Ni3Sn4 [C2/m, monoclinic], 6 GPa by SevenNet-0 (machine-learned potential) → atomic volume 17.4 Å³/atom [measured: Ni3Sn4 (C2/m) at ambient pressure: volume 17.86 Å³/atom (diffraction)]
rock-salt CaO [Fm-3m] by PBE → atomic volume 14.2 Å³/atom [measured: volume 13.91 Å³/atom (diffraction)]